Simulation summary

| Crystal | Space group | System | Method | Remark | Result | experimental value |
|---|---|---|---|---|---|---|
| Sr₁₀N₄SeS₃ | P1, No. 1 | -2% biaxial strain in the (010) plane | rev-vdW-DF2 | - | calculated direct gap E_g,dir 0.908 eV | - |
| chromium hafnium tantalum carbide (Cr₃Hf₂Ta₃C₈) | P2/m, No. 10 | - | DFT-r2SCAN | doubtful | E_form -0.5 eV atom⁻¹ | - |
| Fe-Co-Pt compound Fe₅Co₂Pt | I4̄m2, No. 119 | - | DFT-r2SCAN | doubtful: it includes the strain energy of another functional's geometry | E_form -0.1 eV atom⁻¹ | - |
| In₂B₄N₃As₃ | Amm2, No. 38 | - | HSE06+D3(BJ) | - | calculated E_gap 0.6 eV | - |
| rhodium monoarsenide (RhAs) | Pnma, No. 62 | -1.6% uniaxial strain along [001] | PET-OMAD-S (machine-learned potential) | - | cell volume per atom 15 Å^3/atom | unstrained RhAs (Pnma): volume 15.09 Å³/atom (diffraction) |
| CaLa2O4 | Fd-3m | - | DFT-PBEsol | - | G_VRH 35.87 GPa; E_Hill 95.79 GPa; elastic stiffness constant C11 137.4 GPa; elastic stiffness constant C12 76.71 GPa; elastic stiffness constant C44 40.11 GPa | - |
| cadmium mercury zinc sulfide (CdHg₂ZnS₄) | P3m1, No. 156 | - | DFT-PBEsol | - | compression modulus 63 GPa | - |
| scandium monoselenide (ScSe) | P6₃/mmc, No. 194 | - | DFT-PBEsol | - | cell volume per atom 20 Å^3/atom | ScSe (Fm-3m): volume 20.09 Å³/atom (diffraction) |